DFT results

LaIrGe$_3$ (I4mm), P = 4 GPa; DFT (PBE); a 4.421 angstrom; lattice constant c 10.05 angstrom; density ρ 9.282 g/cc; average nearest-neighbor distance ⟨d$_{NN}$⟩ 2.587 angstrom; shortest Ir nearest-neighbour distance 2.399 angstrom; maximum first-shell bond length around iridium 2.454 angstrom [measured: LaIrGe3 (I4mm) at ambient pressure: a = 4.434 Å (single crystal, 300 K, single-crystal X-ray diffraction)]